Calculated properties

D019 V3Sn (space group No. 194) / r2SCAN meta-GGA / electronic DOS in a window of about ±0.2 eV centered on the Fermi energy: 1.162 states/eV per atom
Mg2CdCaSe4 (space group No. 8), under biaxial strain of +3% in the (001) plane / r2SCAN meta-GGA / mh* (harmonic average over directions): 0.835 m_0 / energy difference ΔE with respect to the unstrained lattice: 7.848 meV atom⁻¹ / average in-plane stress (tensile positive): 1.446 GPa
PbSnO3 (space group Amm2) / HSE06 hybrid DFT / calculated electronic band gap: 2.31 eV [experiment: PbSnO3 (Fd-3m): band gap = 2.8 eV (powder, UV-vis diffuse reflectance)]
ZrVS4 (space group No. 7), FM state / DFT (PBEsol) / heat of formation: -1.07 eV per atom
HfZr2TiSi8 (space group Cm) / r2SCAN meta-GGA / unit-cell edge length a: 14.48 Å / unit-cell edge length b: 3.642 Å / cell length c: 7.278 Å / crystallographic density Dx: 5.483 g cm⁻³ / mean nearest-neighbour distance: 2.537 Å / cell angle beta (conventional cell): 90.02 °
TiNb2N3 (space group No. 71), under uniaxial strain of -2% in the [001] direction / MACE-MPA-0 (machine-learned potential) / energy difference ΔE with respect to the unstrained lattice: 2.275 meV atom⁻¹ / uniaxial stress σ (positive in tension): -3.481 GPa
RuCoNiSi6 (space group No. 44) / DFT (PBE) / average volume per atom: 13.7 Å3/atom
zinc-blende silicon carbide, under uniaxial strain of +0.75% in the [110] direction / DFT (PBE) / crystallographic density Dx: 3.139 g cm⁻³ / mean nearest-neighbour distance: 1.900 Å / shortest C nearest-neighbour distance: 1.900 Å / longest center-to-vertex distance in the C coordination polyhedron: 1.906 Å / average transverse strain: -0.113 % [experiment: unstrained SiC (3C, F-43m): density = 3.2 g/cm³ (300 K)]
molybdenum trioxide (MoO3), 2D slab, in-plane εxx = εyy = +0.5% / TPSS / calculated electronic band gap: 1.81 eV
In6Ga2Se5S3 (space group P3m1) / HSE06@PBE / calculated Eg (direct): 1.095 eV
LuScCl6 (space group No. 146) / PET-OMat-S+D3(BJ) (machine-learned potential) / G_Hill: 7.88 GPa / Hill-averaged Young's modulus: 20.10 GPa / c11: 38.09 GPa / c12: 17.67 GPa / c13: 3.50 GPa / c33: 20.53 GPa
GeSi5N8 (space group No. 6), under biaxial strain of -3% in the (010) plane / GFN1-xTB (tight binding) / me*: 0.81 m_0
LiMnF3 (space group R-3), -0.5% biaxial strain in the (11-20) plane / DFT (PBEsol) / calculated electronic band gap: 2.70 eV
Fe2Co2Ni (space group No. 12), under 10 GPa pressure / DFT (PBEsol) / magnetic moment: 1.77 μ_B/atom
SiGe (space group C2/m), +1.5% biaxial strain in the (100) plane, other dimensions held / GLLB-SC (remark: doubtful) / me*: 0.11 m_0
RuCo3Si8 (space group No. 12) / r2SCAN meta-GGA / electronic DOS in a window of about ±0.4 eV centered on the Fermi energy: 0.381 states/eV per atom
disilicon dinitride oxide (Si2N2O) (space group No. 36), under biaxial strain of -4.5% in the (001) plane / HSE06@PBE / calculated Eg (direct): 7.281 eV
GeCrTe3, sheet, +1.2% biaxial strain in its plane / TPSS / calculated electronic band gap: 0.54 eV
WTiO4 (space group No. 119) / DFT-LDA / average volume per atom: 10.5 Å3/atom
GeSi3O8 (space group No. 12), under biaxial strain of +1% in the (001) plane / DFT (PBEsol) / average volume per atom: 8.3 Å3/atom
Sn3PbS2Se2, sheet, -0.75% biaxial strain in its plane / DFT (PBEsol) / calculated electronic band gap: 0.98 eV
W2MoGe3Si3 (space group Cm), +1.5% uniaxial strain along [001] / DFT (PBEsol) / unit-cell edge length a: 8.015 Å / unit-cell edge length b: 4.594 Å / cell length c: 8.102 Å / crystallographic density Dx: 9.891 g cm⁻³ / mean nearest-neighbour distance: 2.628 Å / shortest W nearest-neighbour distance: 2.628 Å
rock-salt indium nitride, under uniaxial strain of -0.75% in the [001] direction / GFN1-xTB (tight binding) / average volume per atom: 14.3 Å3/atom [experiment: unstrained InN (P63mc): volume = 15.39 Å³/atom (diffraction)]
3R-MoSSe (space group No. 160) / PET-OMAD-S+D3(BJ) (machine-learned potential) / average volume per atom: 17.3 Å3/atom
In6GeSSe4, 2D slab / PBE+D3(BJ) (remark: doubtful: a label or description may not fit the structure that was computed) / vertical height h between the lowest and highest atoms: 11.93 Å
bismuth chloride (BiCl3), 2D slab, in-plane εxx = εyy = -2.4% / GLLB-SC / calculated electronic band gap: 5.72 eV
Sn2Si3CGe4 (space group No. 160), under biaxial strain of -1.5% in the (0001) plane / GFN1-xTB (tight binding) / energy difference ΔE with respect to the unstrained lattice: 4.455 meV atom⁻¹ / average in-plane stress (tensile positive): -2.315 GPa
Pb8S6SeTe (space group No. 166) / SCAN (remark: doubtful) / me*: 0.16 m_0
galena (PbS) (space group Fm-3m), +3.6% shear strain between [001] and [110] / GW (G0W0@PBE) / calculated Eg (direct): 0.751 eV [experiment: unstrained PbS (rocksalt, Fm-3m): smallest direct gap = 0.41 eV (300 K, direct)]
cubic cesium lead fluoride / r2SCAN meta-GGA (remark: doubtful: it includes the strain energy of another functional's geometry) / heat of formation: -2.69 eV per atom
barium titanate (BaTiO3) (space group No. 38), under uniaxial strain of +4.5% in the [100] direction / DFT (PBE) / me*: 0.92 m_0 [experiment: unstrained BaTiO3 (phase not stated): electron mass = 10 m_e (smallest effective mass, slightly oxygen-deficient)]
SnSi2CGe2 (space group No. 156) / DFT (PBEsol) (remark: doubtful) / electronic DOS in a window of about ±0.4 eV centered on the Fermi energy: 0.149 states/eV per atom